Formula  Space group  Case  Theory  Remark  Result  experiment
W10GeSi5  Fmm2  uniaxial strain ε = +3.6% along [010]  PBEsol  -  density of states within about 0.4 eV of the Fermi energy 0.562 states/eV per atom; elastic strain energy 20.41 meV atom⁻¹; σ_uniaxial (tensile > 0) 12.32 GPa  -
V12AlSn3  Pmmm  -  r2SCAN  doubtful  density of states within about 0.4 eV of the Fermi energy 1.153 states/eV per atom  -
Sn3NbS5Se3  P3m1  -  optB88-vdW  -  density of states within about 0.4 eV of the Fermi energy 0.487 states/eV per atom  -
CuMnSb  I-4m2  +3% uniaxial strain along [110], other dimensions held  PBEsol  -  density of states within about 0.4 eV of the Fermi energy 0.392 states/eV per atom; largest local magnetic moment (spin contribution) 3.882 Bohr magnetons; elastic strain energy 5.122 meV atom⁻¹; σ_uniaxial (tensile > 0) 3.178 GPa  unstrained CuMnSb (cubic half-Heusler, F-43m): ordered moment 3.95 μB (for Mn)
HfVSn2S8  C2/m  -  PBEsol  -  density of states within about 0.4 eV of the Fermi energy 0.374 states/eV per atom; DOS spin polarization near E_F 51.11 %; largest local magnetic moment (spin contribution) 0.773 Bohr magnetons  -
Ru3O  P-31c  -  PBEsol  -  density of states within about 0.4 eV of the Fermi energy 0.776 states/eV per atom  -
Ti3W3C2N4  P3m1  -  LDA  doubtful  density of states within about 0.4 eV of the Fermi energy 0.414 states/eV per atom  -
Sr2PdAu3Ge4  C222  -  LAK  -  density of states within about 0.4 eV of the Fermi energy 0.369 states/eV per atom  -
CoAuCu  P3m1  -  optB88-vdW  -  density of states within about 0.4 eV of the Fermi energy 0.964 states/eV per atom; largest local magnetic moment (spin contribution) 1.675 Bohr magnetons  -
CoPdNi2Si8  Cm  +1.6% biaxial strain parallel to (001)  PBEsol  -  density of states within about 0.4 eV of the Fermi energy 0.227 states/eV per atom; elastic strain energy 3.981 meV atom⁻¹; average in-plane stress (σ_xx + σ_yy)/2 (tensile > 0) 3.114 GPa  -
HfCo6Si2Ge4  P-6m2  -  PBE  -  density of states within about 0.4 eV of the Fermi energy 0.627 states/eV per atom  -
Be5Fe2Al4  C2/m  -  PBE  -  density of states within about 0.4 eV of the Fermi energy 0.379 states/eV per atom  -
TaW5N6  P-6m2  -  vdW-DF-cx  -  density of states within about 0.4 eV of the Fermi energy 0.466 states/eV per atom  -
delta3-MoN  -  -  vdW-DF  doubtful: the average over energy may be far from the value at the Fermi level itself, and can even change the other way  density of states within about 0.4 eV of the Fermi energy 0.406 states/eV per atom  -
La2BiSb3  Aem2  -  LDA  doubtful  density of states within about 0.4 eV of the Fermi energy 0.410 states/eV per atom  -
ZrNbGe2  Immm  -  PW91  -  density of states within about 0.4 eV of the Fermi energy 0.488 states/eV per atom  -
BaTaO3  P63/mmc  -  PBE  -  density of states within about 0.4 eV of the Fermi energy 0.200 states/eV per atom  -
covellite CuS  -  -  PBEsol  -  density of states within about 0.4 eV of the Fermi energy 0.300 states/eV per atom  -
WMoP2I2  Pmc21  uniaxial strain ε = -1% along [001]  LDA  -  density of states within about 0.4 eV of the Fermi energy 0.586 states/eV per atom  -
Co8Si3Ge  Pm  -  RPBE  -  density of states within about 0.4 eV of the Fermi energy 0.962 states/eV per atom; DOS spin polarization near E_F -15.53 %; largest local magnetic moment (spin contribution) 0.616 Bohr magnetons  -
W4SeTe7  Pm  -  r2SCAN  -  density of states within about 0.4 eV of the Fermi energy 0.241 states/eV per atom  -
Hf3Zr3SiC2N3  Cm  +1.6% biaxial strain in the (001) plane, other dimensions held  PBEsol  -  density of states within about 0.4 eV of the Fermi energy 0.285 states/eV per atom; elastic strain energy 10.16 meV atom⁻¹; average in-plane stress (σ_xx + σ_yy)/2 (tensile > 0) 7.695 GPa  -
Zn3Ge3Sb4F4  Imm2  -  PBEsol  -  density of states within about 0.4 eV of the Fermi energy 0.351 states/eV per atom  -
ZrMoN2  C2/m  +1.6% biaxial strain parallel to (001)  PBEsol  doubtful: the average over energy may be far from the value at the Fermi level itself, and can even change the other way  density of states within about 0.4 eV of the Fermi energy 0.389 states/eV per atom  -